rhombohedral Bi (space group R-3m); DFT-r2SCAN; cell volume per atom 36.8 Å³/atom; vs experiment: volume = 35.38 Å³/atom (diffraction)
double perovskite Ba2EuSbO6; r2SCAN+rVV10; Eu spin moment 5.89 μB
B2 TlBr, geometry: r2SCAN-rVV10; r2SCAN+rVV10 with independent particles and HSE06's gap, where absorption reaches 1 per μm; calculated optical band gap energy 2.49 eV; vs experiment: band gap = 2.68 eV (CsCl type, indirect)
CrOCl (space group Pmmn); PBEsol, Reuss's bound, as under hydrostatic pressure; K0 5 GPa; vs experiment: bulk modulus = 29 GPa (orthorhombic FeOCl-type layered ambient phase, single crystal, single-crystal x-ray diffraction in diamond anvil cell)
K3Cr2P3S12 (space group P21/c); vdW-DF-cx (remark: it relaxed far from the starting structure); Cr spin moment 2.62 μB
CdSiP2 (space group I-42d); DFT-r2SCAN; P-wave velocity 5.96 km/s; shear-wave speed 3.29 km/s; Debye temperature 391 K; vs experiment: Debye temperature = 282 K (chalcopyrite)
matlockite-type SrClF (space group P4/nmm); vdW-DF-cx; cell volume per atom 19.4 Å³/atom; vs experiment: volume = 19.74 Å³/atom (diffraction)
ZnTe (space group F-43m); optB88-vdW (remark: without LO-TO splitting); highest-frequency Γ mode without LO–TO splitting 170 cm⁻¹; vs experiment: highest zone-centre phonon = 177 cm⁻¹ (zinc blende, single crystal, 300 K, off-resonance Raman)
InBr (space group Cmcm); vdW-DF3-opt2; unit cell dimension a 4.488 Å; unit-cell edge length b 12.277 Å; lattice constant c 4.604 Å; vs experiment: a = 4.46, b = 12.39, c = 4.73 Å (diffraction, on the paper's own axes)
defect chalcopyrite HgGa2S4 (space group I-4); rev-vdW-DF2; unit cell dimension a 5.558 Å; lattice constant c 10.301 Å; vs experiment: a = 5.507, c = 10.23 Å (defect chalcopyrite, 298 K)
antifluorite Li2O; PBE0; calculated E_gap 7.39 eV; vs experiment: band gap = 8.0 eV
Gd2O3 (space group Ia-3); PBE+D3; enthalpy of formation -3.53 eV per atom; vs experiment: formation enthalpy = -1817.1 kJ/mol (298 K)